Mg₆SeSTe₄ in C2/m, no. 12 by r2SCAN (remark: doubtful: it includes the strain energy of another functional's geometry) -> ΔHf -1.14 eV atom⁻¹
PtPd₃Ge₂Si₂ in Pm, no. 6 by r2SCAN -> ΔHf -0.49 eV atom⁻¹
BaEuTi2O6 in I-42m by MACE-MPA-0 (machine-learned potential) -> ΔHf -3.25 eV atom⁻¹
ordered In₀.₇₅Ga₀.₂₅Se, two-dimensional crystal by PET-OMat-S+D3(BJ) (machine-learned potential) -> ΔHf -0.43 eV atom⁻¹
ordered Al₁.₅Ga₀.₅P₀.₅Sb₀.₅Bi in Cm, no. 8 by PBEsol -> ΔHf -0.07 eV atom⁻¹
HgZnTe2 in R3m by PBE+D3(BJ) (remark: doubtful: it includes the strain energy of another functional's geometry) -> ΔHf -0.20 eV atom⁻¹
TiSiGe in P2/c by PBEsol -> ΔHf -0.58 eV atom⁻¹
NbWTe₄ in Pmn2₁, no. 31 by PBE+D3(BJ) -> ΔHf -0.27 eV atom⁻¹
Mg₂TiSn₃O₁₀ in Cm, no. 8 by r2SCAN (remark: doubtful: it includes the strain energy of another functional's geometry) -> ΔHf -2.43 eV atom⁻¹
ZrTi₂TaVN₅ in Imm2, no. 44 by AM05 (remark: doubtful) -> ΔHf -1.71 eV atom⁻¹
WC-type NbN by PBE -> ΔHf -1.18 eV atom⁻¹; vs lab value: NbN (phase not stated): formation enthalpy -56.2 kcal/mol, or -1.22 eV/atom (298 K)
CaAs₂O₆ in P3̄1m, no. 162 by PBEsol -> ΔHf -1.84 eV atom⁻¹
L12 TiCo₃ in Pm3̄m, no. 221 by SevenNet-l3i5 (machine-learned potential) -> ΔHf -0.31 eV atom⁻¹
TaWN2 in P3m1 by vdW-DF2 (remark: doubtful: it includes the strain energy of another functional's geometry) -> ΔHf -0.53 eV atom⁻¹
LaNi₂Ge₂ in I4/mmm, no. 139 by PBE (remark: doubtful: it includes the strain energy of another functional's geometry) -> ΔHf -0.68 eV atom⁻¹
FeW3 in Fm-3m by MACE-MPA-0 (machine-learned potential) -> ΔHf 0.16 eV atom⁻¹
CSi₂ in Cm, no. 8 by PBE (remark: doubtful: it includes the strain energy of another functional's geometry) -> ΔHf 0.25 eV atom⁻¹
ordered Mg₀.₂₅Cd₀.₂₅Zn₀.₅O in Amm2, no. 38 by LDA (remark: doubtful: it includes the strain energy of another functional's geometry) -> ΔHf -1.85 eV atom⁻¹
RbLi4La in P6/mmm by AM05 -> ΔHf 0.20 eV atom⁻¹
TiPt2S2Se4 in Cm, sheet, 1 layer by PBE+D3(BJ) -> ΔHf -0.51 eV atom⁻¹
HgIn2S4 in Fd-3m by PET-OMAD-S (machine-learned potential) -> ΔHf -0.51 eV atom⁻¹
ScAlSb2 in R3m by SCAN (remark: doubtful: it includes the strain energy of another functional's geometry) -> ΔHf -0.31 eV atom⁻¹
Sb₂Se₂Te in R3m, no. 160 by r2SCAN+D3(BJ) (remark: doubtful: it includes the strain energy of another functional's geometry) -> ΔHf -0.23 eV atom⁻¹
SnGe3Si8 in Cm by LDA (remark: doubtful: it includes the strain energy of another functional's geometry) -> ΔHf 0.07 eV atom⁻¹
YScAlN₃ in C2/m, no. 12 by PET-OMat-S (machine-learned potential) -> ΔHf -1.50 eV atom⁻¹
CdCr₂Se₄ spinel by MACE-MPA-0 (machine-learned potential) -> ΔHf -0.57 eV atom⁻¹
CdI2-type PtSe₂ by MACE-MPA-0 (machine-learned potential) (remark: doubtful: it includes the strain energy of another functional's geometry) -> ΔHf -0.35 eV atom⁻¹
ordered LiCl₀.₅Br₀.₅ in P4/mmm, no. 123 by TPSS (remark: doubtful: it includes the strain energy of another functional's geometry) -> ΔHf -1.74 eV atom⁻¹
ordered Zn₀.₇₅Cd₀.₂₅O in Pm3̄m, no. 221 by PBEsol -> ΔHf -1.19 eV atom⁻¹
CsKAs2F12 in P-1 by r2SCAN (remark: doubtful: it includes the strain energy of another functional's geometry) -> ΔHf -2.65 eV atom⁻¹
Bi₂Se₃ in Pnma, no. 62 by LDA (remark: doubtful: it includes the strain energy of another functional's geometry) -> ΔHf -0.34 eV atom⁻¹; vs lab value: Bi2Se3 (R-3m): formation enthalpy -139 kJ/mol (at 298 K, by electromotive force measurements)
RuIr6 in C2/m by MACE-MPA-0 (machine-learned potential) -> ΔHf -0.02 eV atom⁻¹